Computed values

[DFT-PBEsol] ScW2Fe9 (R-3m): cell parameter a = 4.661 Å, lattice constant c = 22.84 Å
[DFT-HSE06] Hf3Ti3Ge2Si (P-62m, no. 189), (10-10) slab, d_slab = 6.0 Å (remark: doubtful: it includes the strain energy of another functional's geometry): surface formation energy = 2.4 J/m2
[WC] SrAu2In (P63/mmc, no. 194), (10-10) slab, d_slab = 12.4 Å: work function = 3.0 eV
[DFT-r2SCAN] RhPt2Cu8 (C2/m): mean density of states in a window of roughly ±0.4 eV centred on E_F = 0.517 states/eV per atom
[DFT-r2SCAN] Ni6Zn2N (P4/mmm), Mg substituting for Zn, 1 in 8: mean density of states in a window of roughly ±0.4 eV centred on E_F = 0.715 states/eV per atom
[PET-OMat-S (machine-learned potential)] WPtNi (I4mm, no. 107): heat of formation = -0.1 eV per atom
[DFT-HSE06] Y5RuCu4, (110) film, about 7 Å thick, with Au for the outermost Cu: work function = 3.5 eV
[DFT-PBEsol] ZnGa8Al2 (P4/mmm, no. 123), neutral vacancy on the Al sublattice (V(Al)), supercell of 33 atoms: mean density of states in a window of roughly ±0.4 eV centred on E_F = 0.388 states/eV per atom
[PET-OMat-S (machine-learned potential)] Sc8CoAu5Cu2 (I4/mmm): heat of formation = -0.6 eV per atom
[r²SCAN+rVV10] AgInTe2 (P21): computed E_gap = 0.3 eV [measured: AgInTe2 (chalcopyrite, I-42d): band gap 0.97 eV (300 K)]
[DFT-PBEsol] CsSnF2Br (Cm, no. 8) (remark: doubtful): effective mass of electrons = 0.92 m_e
[DFT-PBEsol] MgZr3Ni8 (Cm, no. 8), neutral Mg-on-Zr antisite defect (Mg(Zr)) (next to 1 Mg, 12 Ni and 3 Zr), supercell of 36 atoms (remark: doubtful: it relaxed to a cell whose proportions differ from the given one's by over 8%): mean density of states in a window of roughly ±0.4 eV centred on E_F = 0.813 states/eV per atom
[r²SCAN+SOC] ScPtGe (Pnma, no. 62), (001) slab, d_slab = 14.8 Å (remark: doubtful: it includes the strain energy of another functional's geometry): surface formation energy = 1.8 J/m2
[DFT (LDA)] Sr2Pt4CuAl3 (P-4m2, no. 115), Zn replacing Al (Zn(Al)) (4-fold site), substituted fraction x = 1/12 (remark: doubtful: it includes the strain energy of another functional's geometry): energy of substitution = 0.8 eV
[MS-B86bl] Zr6PtSb2 (P31m), In substituting for Sb, 1 in 12 (remark: doubtful: it includes the strain energy of another functional's geometry): energy of substitution = 1.5 eV
[DFT-PBEsol] strontium titanium oxide (SrTiO3) (P21/m, no. 11), (010) slab, d_slab = 7.7 Å: ionization energy = 5.3 eV [measured: SrTiO3 (cubic perovskite, Pm-3m): ionisation energy 7.5 eV ((001) face, photoelectron spectroscopy)]